Benchmark for Nb5Se4 (I4/m)

Lattice constant c. Calculations give 3.399 Å with PBEsol and 3.451 Å with r²SCAN. Measurements give 3.447 Å (Ti5Te4 type, single crystal, single-crystal X-ray diffraction) and 3.452 Å (298 K, powder X-ray diffraction).

Band gap. Calculations give 0.00 eV with BEEF-vdW, 0.00 eV with MS0, 0.00 eV with PBEsol, 0.00 eV with MVS, 0.00 eV with HSEsol, 0.00 eV with SCAN+rVV10, 0.00 eV with r²SCAN, 0.00 eV with HISS, 0.00 eV with LDA, 0.00 eV with r2SCAN+D3(BJ), 0.00 eV with HSE06, 0.00 eV with HSE12s, 0.00 eV with AM05 and 0.00 eV with TM. Experiment gives 0 eV (a metal, no gap).

Lattice constant a. Calculations give 9.94 Å with r²SCAN and 9.857 Å with PBEsol. Measurements give 9.871 Å (Ti5Te4 type), 9.868 Å (Ti5Te4 type, single crystal, single-crystal X-ray diffraction) and 9.852 Å (298 K, powder X-ray diffraction).

Debye temperature. Calculations give 334 K with r²SCAN, 348.1 K with PBEsol and 251.1 K with SevenNet-l3i5 (machine-learned potential). In the lab it is 298 K (polycrystal, calorimetric, low-temperature heat capacity).